Simulation summary

GGA-PBEsol run on NaLaHf₂O₆ in Imm2 finished: volume = 13 Å³ per atom
GGA-PBE run on Ga₅P₂Bi₃ in Imm2, -1.5% isotropic strain within the (100) plane finished: volume = 27 Å³ per atom
r²SCAN run on Y2AuAgSb4 in P-4m2 finished: volume = 24 Å³ per atom
WC run on LiMg in P4/mmm finished: volume = 20 Å³ per atom
GGA-PBEsol run on titanium orthosilicate (TiSiO₄) in Imm2 finished: volume = 21 Å³ per atom
PET-MAD-S 1.6 (machine-learned potential) run on In₂AlP₂Sb in I4̄m2 finished: volume = 26 Å³ per atom
GGA-PBEsol run on Te3MoO12 in P4/m finished: volume = 13 Å³ per atom
r²SCAN run on alpha-Fe2O3 in R-3c (remark: doubtful: the run may have ended in a false, metastable or unconverged electronic or spin state) finished: volume = 10 Å³ per atom [expt.: volume = 10.06 Å³/atom (diffraction)]
GGA-PBEsol run on ordered Ge₀.₁₂₅Si₀.₈₇₅ in P4̄m2 finished: volume = 21 Å³ per atom
EAM (force field) run on Bh CoPt in P6̄m2 finished: volume = 13 Å³ per atom [expt.: CoPt (P4/mmm): volume = 13.34 Å³/atom (diffraction)]
PBE+D4 run on cubic perovskite lanthanum aluminate finished: volume = 11 Å³ per atom [expt.: volume = 11.11 Å³/atom (diffraction)]
DFT-LDA run on germanium selenide (GeSe) in P6₃mc finished: volume = 26 Å³ per atom [expt.: GeSe (Pnma): volume = 22.91 Å³/atom (diffraction)]
MACE-MPA-0 (machine-learned potential) run on PdAuSn₈ in C222, +2% isotropic strain within the (001) plane finished: volume = 26 Å³ per atom
GGA-PBE run on Ta₂NbCrN₄ in P3m1, +1.2% isotropic strain within the (0001) plane (remark: doubtful) finished: volume = 13 Å³ per atom
PET-OMat-S (machine-learned potential) run on BVO4 in Cmmm (remark: doubtful: it relaxed to a cell whose proportions differ from the given one's by over 8%) finished: volume = 9 Å³ per atom
EAM (force field) run on α-titanium in P6₃/mmc finished: volume = 18 Å³ per atom [expt.: volume = 17.66 Å³/atom (diffraction)]
GGA-PBEsol run on W₃Ag in Cmmm, at p = 4.5 GPa finished: volume = 16 Å³ per atom
r²SCAN run on rock-salt BaS in Fm-3m, +2% uniaxial strain along [110] finished: volume = 34 Å³ per atom [expt.: unstrained BaS (Fm-3m): volume = 32.58 Å³/atom (diffraction)]
SevenNet-0 (machine-learned potential) run on GaAlNP in P3m1 finished: volume = 15 Å³ per atom
r2SCAN+rVV10 run on zinc-blende Si₀.₅Sn₀.₅ finished: volume = 27 Å³ per atom
WC run on magnesium (Mg) in I4/mmm finished: volume = 22 Å³ per atom [expt.: Mg (P63/mmc): volume = 23.24 Å³/atom (diffraction)]
PBE+D3(BJ) run on ZrSSe in P3̄m1 finished: volume = 23 Å³ per atom
PET-MAD-S 1.6 (machine-learned potential) run on La4N3F3 in P2/m, -4.5% biaxial strain in the (001) plane finished: volume = 17 Å³ per atom
r2SCAN+D3(BJ)-ATM run on AlNbO4 in Pbcn, +2.4% biaxial strain in the (001) plane finished: volume = 10 Å³ per atom